Calculated properties

triclinic Zn2SnSiSb3P (space group P1) by PET-MAD-S 1.6 (machine-learned potential) -> V/N 27.0 Å3/atom
rhombohedral YZnNS (space group R-3m) by PET-OMat-S+D3(BJ) (machine-learned potential) -> E_f -1.01 eV per atom
trigonal Rb4Se3S (space group P3m1) by DFT (PBEsol) (remark: without LO-TO splitting) -> ω_max(Γ) 359 1/cm
triclinic ZnInGaTe2S2 (space group P1) by DFT (PBEsol) -> ω_max(Γ) of the simulation cell 318.3 1/cm, enthalpy of mixing ΔH_mix from the I-4 end members ZnInGaTe4 and ZnInGaS4 20.28 meV/atom, m_h* (harmonic average over directions) 0.220 m₀
monoclinic selenium (Se) (space group C2/c) by r2SCAN+D3(BJ) -> V/N 29.0 Å3/atom [observed: Se (P21/c): volume 30.13 Å³/atom (diffraction)]
LaNiAgGa (space group R3m) by DFT (PBEsol) (remark: without LO-TO splitting) -> ω_max(Γ) 203 1/cm
orthorhombic HfMo2N (space group Cmmm), on the lattice of HfTi2N by HSE03 -> theoretical E_g 0.00 eV
orthorhombic TaMo2Pt (space group Ama2) by DFT (PBEsol) -> V/N 15.8 Å3/atom
tetragonal Au2AgIn2Sn (space group P-4m2) by DFT (PBEsol) -> V/N 22.6 Å3/atom
SnGe8Si3 (space group Pmm2) by r2SCAN meta-GGA -> unit cell dimension a 4.014 angstrom, unit cell dimension b 4.017 angstrom, cell length c 17.09 angstrom, calculated density 4.724 g cm⁻³, mean nearest-neighbour distance 2.442 angstrom
GaAlSe3 (space group R32) by PET-OMAD-S (machine-learned potential) (remark: without LO-TO splitting) -> ω_max(Γ) 308 1/cm
trigonal Ba2SrCd2 (space group P-3m1) by vdW-DF3-opt2 -> E_f -0.24 eV per atom
orthorhombic Ca2FeO3 (space group Immm) by r2SCAN meta-GGA (remark: not the ground state) -> net magnetization 0.00 Bohr magnetons per atom
PbSi2CGe2 (space group P3m1), +3% biaxial strain in the (11-20) plane by PET-OMat-S (machine-learned potential) (remark: without LO-TO splitting) -> ω_max(Γ) 659 1/cm
hexagonal BaIn2O4 (space group P6322) by DFT-LDA -> V/N 18.3 Å3/atom [observed: BaIn2O4 (P21/c): volume 14.68 Å³/atom (diffraction)]
hexagonal PrAuSi (space group P63mc) by HSEsol -> theoretical E_g 0.00 eV
trigonal HfSn4S3Se7 (space group P3m1) by rVV10 -> min. optical phonon freq. at Γ (imag. as negative) 13.11 1/cm
triclinic BaAg2GeSSe3 (space group P1) by HSE06 hybrid DFT (remark: without LO-TO splitting) -> ω_max(Γ) 380 1/cm
orthorhombic RbO (space group Immm) by r2SCAN meta-GGA -> V/N 22.2 Å3/atom
monoclinic SrGe2Br6 (space group C2/m) by vdW-DF-C09 (remark: without LO-TO splitting) -> ω_max(Γ) 193 1/cm
orthorhombic Mg2CdSc6Hg3 (space group Cmmm), on the lattice of Mg2CdSc6Zn3 by DFT (PBEsol) (remark: without LO-TO splitting) -> ω_max(Γ) 304 1/cm
cubic Ca3HgF8 (space group Pm-3m) by PET-MAD-S 1.6 (machine-learned potential) -> V/N 13.7 Å3/atom
tetragonal Ag2Co5 (space group I4/mmm) by r2SCAN meta-GGA (remark: doubtful: it relaxed to a cell whose proportions differ from the given one's by over 8%) -> elastic stiffness coefficient c13 134.6 GPa, elastic stiffness coefficient c33 184.1 GPa, elastic stiffness coefficient c44 81.73 GPa, maximum site-projected spin moment 2.079 Bohr magnetons, Hill-averaged Poisson ratio 0.322, aggregate compressional wave velocity V_P 4.981 km/s
monoclinic K2AsBr5 (space group C2) by r2SCAN meta-GGA (remark: without LO-TO splitting) -> ω_max(Γ) 238 1/cm
hexagonal Pd2AgZn6 (space group P-62m) by DFT (PBEsol) -> E_f -0.24 eV per atom
rhombohedral In3GaN4 (space group R3m) by r2SCAN meta-GGA -> V/N 14.5 Å3/atom
WMoTaC3 (space group P-6) by DFT (PBEsol) (remark: without LO-TO splitting) -> ω_max(Γ) 659 1/cm
Li2Tl2STe3 (space group C2), -1% biaxial strain in the (001) plane by r2SCAN meta-GGA -> E(ε) − E(0) 0.825 meV/atom, avg. in-plane stress (+ = tension) -0.418 GPa
stannite Cu2HgSiTe4 (space group I-42m) by DFT (PBEsol) (remark: without LO-TO splitting) -> ω_max(Γ) 348 1/cm
rhombohedral Sr3Bi2Se6 (space group R-3m), -1.5% uniaxial strain along [1-100], other dimensions held by r2SCAN+D3(BJ)-ATM -> E(ε) − E(0) 1.774 meV/atom, stress along the uniaxial loading direction (positive for tension) -1.286 GPa
orthorhombic Cs2PbClI2Br3 (space group Fmm2) by DFT (PBEsol) -> E_f -1.21 eV per atom
CaPdF6 (space group Fm-3m) by HSE06 hybrid DFT -> bulk modulus B 58 GPa